Calculated properties

ruthenium telluride Ru2Te (space group P63/mmc) | PBEsol (remark: without LO-TO splitting) | highest phonon wavenumber at q = 0 (without LO–TO splitting): 208 cm-1
calcium manganese niobium oxide CaMn2NbO6 (space group P1) | HSE06 | Voigt–Reuss–Hill shear modulus: 57.44 GPa | E_Hill: 151.6 GPa | largest single-site spin moment (m_max): 4.334 μ_B | Poisson's ratio (Hill): 0.320 | longitudinal sound speed in the polycrystalline material: 6.771 km/s | transverse elastic wave velocity in the polycrystal: 3.487 km/s
ordered PtS1.5Te0.5 (space group C2/m) | r2SCAN+D3(BJ) | near-Fermi-level density of states (DOS, window half-width ≈ 0.4 eV): 0.137 states/eV per atom | energy difference ΔE with respect to the Pm ordered configuration: 1.974 meV atom⁻¹
chromium cobalt silicide Cr3Co4Si (space group I4/mmm) | PBEsol+DMFT | maximum long-time d-shell magnetic moment in the paramagnetic phase: 2.352 μ_B | largest unscreened (instantaneous) d-shell local moment: 2.919 μ_B
Rb2KNF6 (space group Fm-3m) | PBEsol | bulk modulus B0: 41 GPa
La3In3Se2S4 (space group P1), on the lattice of Y3In3Se2S4 | evGW0@r2SCAN | calculated min. direct gap: 1.549 eV
intermetallic Ta5Mo3 (space group P4/mmm) | PET-OMat-S (machine-learned potential) | formation enthalpy: -0.16 eV per atom
PtSbS (space group P213), at 4 GPa | r2SCAN | calculated band gap Eg: 0.00 eV [experimental value: PtSbS (P213) at ambient pressure: band gap 0 eV (a metal, no gap)]